{"formula": "rhombohedral InGa3AlP5 (11-20) surface", "sg": "R3m", "case": "7.8 Å film", "xc": "DFT-r2SCAN", "mean nearest-neighbor separation [Å]": 2.352, "extent of the slab's atomic coordinates along the surface normal [Å]": 6.828, "shortest interatomic distance [Å]": 2.311}
{"formula": "orthorhombic In3GaP4", "sg": "Amm2", "case": "Al_Ga center, 1 in 4", "xc": "PBE0@PBE", "calculated maximum bandgap in the neighbourhood of the Fermi energy [eV]": 2.111, "calculated energy gap between occupied and unoccupied states [eV]": 2.111, "lab value": "In0.75Ga0.25P (P63mc): band gap 1.6 eV (nanostructure, 10 K, photoluminescence assigned to band-to-band emission)"}